DFT results

Within PET-OMat-S (machine-learned potential), hexagonal Ir2Co3Al5 (P-6m2, No. 187) is found to have a cell volume per atom of 14.1 Å3/atom.
A sheet of SnGeBi4Te8 (+1.2% biaxial strain in its plane) was studied in DFT-r2SCAN, where its mean distance to the closest neighbouring atom equals 3.063 Å, its thickness excluding van der Waals radii equals 11.03 Å, its d_min(Ge–first shell) equals 3.053 Å and its longest Ge bond length in the first coordination shell equals 3.056 Å.
orthorhombic Ge3Si7 (Imm2, No. 44) (+3% biaxial strain in the (001) plane) was studied in DFT-r2SCAN, where its longest Ge bond length in the first coordination shell equals 2.439 Å and its perpendicular strain ε_⊥ along the (001) normal equals -2.169 %.
Within RPBE, monoclinic Mo2SbS2 (P2_1/m, No. 11) (-3% biaxial strain in the (001) plane, other dimensions held) is found to have an electronic density of states near the Fermi level (within about 0.2 eV) of 0.315 states/eV per atom.
Within DFT-PBEsol, a sheet of Bi3SbSe6 (-1% uniaxial strain in its plane, at right angles to a shortest lattice vector) is found to have an E(ε) − E(0) of 0.581 meV per atom and an in-plane uniaxial stress (+ tensile, − compressive) of -0.625 N/m.
Within BLYP, Heusler LiAg2Sn is found to have a bulk modulus of 53 GPa.
triclinic Al5InAs3P3 (P1, No. 1) was studied in DFT-PBEsol, where its unit-cell edge length a equals 6.897 Å, its lattice parameter b equals 6.902 Å, its c-axis length equals 6.907 Å, its calculated density equals 3.507 g/cm³, its mean distance to the closest neighbouring atom equals 2.404 Å and its d_min(In–first shell) equals 2.530 Å.
monoclinic TaNbO5 (Pm, No. 6) was studied in PBE0, where its theoretical energy gap equals 3.88 eV.
monoclinic magnesium orthosilicate (C2/m, No. 12) (at 7.5 GPa) was studied in HSE06@PBE, where its theoretical direct gap E_g,dir equals 7.089 eV. In the lab, Mg2SiO4 (forsterite, Pnma) at ambient pressure shows an optical gap of 7.5 eV (single crystal, onset of absorption, possibly excitonic, band gap may be higher, optical transmission).
monoclinic GeSi3C3Sn (C2, No. 5) (+4.5% biaxial strain in the (001) plane, other dimensions held) was studied in DFT-PBEsol (remark: doubtful: the gap is so narrow that the bands may be inverted), where its electron effective mass equals 0.20 m_e.
rhombohedral AlBAs2 (R3m, No. 160) (+3% uniaxial strain along [0001]) was studied in PW91, where its frequency of the lowest Γ-point optical mode (negative values denote imaginary frequencies) equals 93.74 1/cm.
Within MS2, monoclinic Nb2ZrPdSi4 (Pm, No. 6) is found to have an electronic density of states near the Fermi level (within about 0.2 eV) of 0.516 states/eV per atom.
rhombohedral germanium selenide was studied in optB88-vdW, where its theoretical direct gap E_g,dir equals 0.737 eV. In experiments on GeSe (orthorhombic layered, Pnma), the smallest direct gap is 1.21 eV (300 K, photoreflectance).
Within DFT (LDA), 3R-tantalum disulfide is found to have a cell volume per atom of 18.2 Å3/atom. Experimentally, TaS2 (Fmm2) has a volume of 35.06 Å³/atom (diffraction).
Within HSE06@PBE, trigonal MgCd3O4 (P3m1, No. 156) (-1% uniaxial strain along [0001]) is found to have a theoretical direct gap E_g,dir of 1.455 eV.
Within PET-OMat-S (machine-learned potential), monoclinic CoV2S2Se2 (Cm, No. 8) is found to have a cell volume per atom of 15.6 Å3/atom.
Within MS2, rhombohedral lead metaniobate (R3, No. 146) (remark: doubtful: it includes the strain energy of another functional's geometry) is found to have a formation enthalpy of -2.41 eV per atom.
Within DFT-PBEsol, rhombohedral BiRuO3 (R3c, No. 161) (+3% biaxial strain in the (0001) plane) is found to have an electronic density of states near the Fermi level (within about 0.2 eV) of 0.652 states/eV per atom, an E(ε) − E(0) of 23.67 meV per atom and an average in-plane normal stress (+ tensile, − compressive) of 10.62 GPa.
Within MACE-MPA-0 (machine-learned potential), Lu3CuS3Te2 (P-62m) (+3% biaxial strain in the (10-10) plane) is found to have a cell volume per atom of 36.7 Å3/atom.
Within DFT (LDA), tetragonal Al2NP (P-4m2, No. 115) (on the lattice of Ga2NP) (remark: without LO-TO splitting) is found to have a highest phonon wavenumber at q = 0 (without LO–TO splitting) of 509 1/cm.
Within DFT-PBE, orthorhombic WVSi2 (Pmc2_1, No. 26) is found to have an electronic density of states near the Fermi level (within about 0.2 eV) of 0.589 states/eV per atom, a spin polarisation near the Fermi level of -15.11 % and a maximum local spin moment of 0.569 μ_B.
Within PW91, monoclinic YScN2 (C2/m, No. 12) (+1.6% uniaxial strain along [100]) is found to have a cell volume per atom of 13.3 Å3/atom.
orthorhombic SnC2O6 (C222, No. 21) was studied in PBEsol+D3(BJ) (remark: doubtful), where its directionally averaged hole effective mass (harmonic mean) equals 2.526 m_e.
Within DFT (LDA), tetragonal Pb2InAsO6 (P4/mmm, No. 123) (on the lattice of Pb2InNbO6) is found to have an electronic density of states near the Fermi level (within about 0.2 eV) of 0.048 states/eV per atom.
AuInSe2 (P3m1) was studied in DFT (LDA), where its theoretical energy gap equals 0.00 eV.
monoclinic W3TiS2Se6 (Pm, No. 6) was studied in PBE+D3(BJ), where its calculated density equals 8.071 g/cm³, its mean distance to the closest neighbouring atom equals 2.468 Å, its unit-cell edge length a equals 5.710 Å, its lattice parameter b equals 3.275 Å, its c-axis length equals 12.51 Å and its lattice parameter β (conventional cell) equals 90.02 °.
CsMnH3 (Pm-3m) was studied in DFT-r2SCAN, where its cell volume per atom equals 14.8 Å3/atom.
Within PBE+D3(BJ), MoO3 (Ama2) is found to have a formation enthalpy of -1.89 eV per atom. Experimentally, MoO3 (Pnma) has a formation enthalpy of -745.3 kJ/mol (298 K, Kubaschewski thermochemical tables).
hexagonal Ta2Hf2CN3 (P-6m2, No. 187) was studied in DFT-PBE, where its cell volume per atom equals 11.5 Å3/atom.
Within PET-MAD-S 1.6 (machine-learned potential), LiNbO3 (P21/c) is found to have a frequency of the lowest Γ-point optical mode (negative values denote imaginary frequencies) of 65.15 1/cm.
Within SevenNet-l3i5 (machine-learned potential), hexagonal Na2AuAgZn2 (P-6m2, No. 187) (remark: doubtful: it relaxed to a cell whose proportions differ from the given one's by over 8%) is found to have a modulus of rigidity (Hill average) of 10.50 GPa, an E_VRH of 28.66 GPa, a C11 of 79.43 GPa, a C12 of 45.28 GPa, a C13 of 34.95 GPa and a C33 of 27.23 GPa.
rhombohedral Li4Au2SnPb (R3m, No. 160) was studied in DFT-PBE, where its electronic density of states near the Fermi level (within about 0.2 eV) equals 0.257 states/eV per atom.